crystal	symmetry	case	functional	result	observed
CaF4Sr	R-3m	+3% biaxial strain in the (0001) plane, other dimensions held	PET-OMAD-S (machine-learned potential)	frequency of the lowest Γ-point optical mode (negative values denote imaginary frequencies) 107.6 cm-1	-
InGa3Sb4	P3m1	-	MACE-MPA-0 (machine-learned potential)	frequency of the lowest Γ-point optical mode (negative values denote imaginary frequencies) 21.31 cm-1	-
I3Li6N	I4/m	-	PET-OMat-S (machine-learned potential)	frequency of the lowest Γ-point optical mode (negative values denote imaginary frequencies) -78.17 cm-1	-
3R-MoS2	R3m	at 0.5 GPa	PBE+D3(BJ)	frequency of the lowest Γ-point optical mode (negative values denote imaginary frequencies) 287.6 cm-1	-
AgIrMoW	Pmm2	-	PET-OMat-S (machine-learned potential)	frequency of the lowest Γ-point optical mode (negative values denote imaginary frequencies) 85.83 cm-1	-
BClHfN2	I-4m2	-	DFT (PBEsol)	frequency of the lowest Γ-point optical mode (negative values denote imaginary frequencies) 158.7 cm-1; direction-averaged optical dielectric constant 6.149; static refractive index n(0) averaged over directions 2.480	-
2H delafossite CuInO2	-	-1.2% biaxial strain in the (0001) plane	DFT (LDA)	frequency of the lowest Γ-point optical mode (negative values denote imaginary frequencies) 37.88 cm-1	-
N8Si5Zr	I-4	-	GFN1-xTB (tight binding)	frequency of the lowest Γ-point optical mode (negative values denote imaginary frequencies) 108.7 cm-1	-
AsCoMn	P4/nmm	-	MACE-MPA-0 (machine-learned potential)	frequency of the lowest Γ-point optical mode (negative values denote imaginary frequencies) 118.5 cm-1	-
Ga2TeSe	P63mc	+3% biaxial strain in the (0001) plane, other dimensions held	PET-MAD-S 1.6+D3(BJ) (machine-learned potential)	frequency of the lowest Γ-point optical mode (negative values denote imaginary frequencies) 16.34 cm-1	-
1T-HfS2	-	+1.12% shear strain between [1-100] and [11-20]	PBE+D3(BJ)	frequency of the lowest Γ-point optical mode (negative values denote imaginary frequencies) 150.6 cm-1	-
2H-CuAlO2	P63/mmc	+1.2% biaxial strain in the (0001) plane	DFT (PBEsol)	frequency of the lowest Γ-point optical mode (negative values denote imaginary frequencies) 71.05 cm-1; direction-averaged optical dielectric constant 5.572	unstrained CuAlO2 (R-3m): electronic permittivity 5.1 (single crystal, in the basal plane, fit to refractive-index dispersion from interference fringes)
AsCa3Ge	Pm-3m	-	DFT (PBE)	frequency of the lowest Γ-point optical mode (negative values denote imaginary frequencies) -26.12 cm-1	-
AgLaO2	P6_3/mmc	at 20 GPa	DFT (PBE)	frequency of the lowest Γ-point optical mode (negative values denote imaginary frequencies) -38.34 cm-1; direction-averaged optical dielectric constant 5.175; static refractive index n(0) averaged over directions 2.275; birefringence n∥ − n⊥ relative to the optic axis -0.111	-
Cd4SeTe3	P3m1	+1% biaxial strain in the (0001) plane	DFT (PBE)	frequency of the lowest Γ-point optical mode (negative values denote imaginary frequencies) 19.70 cm-1	-
CIn2KSb	P4mm	-	PET-OMat-S (machine-learned potential)	frequency of the lowest Γ-point optical mode (negative values denote imaginary frequencies) 48.11 cm-1	-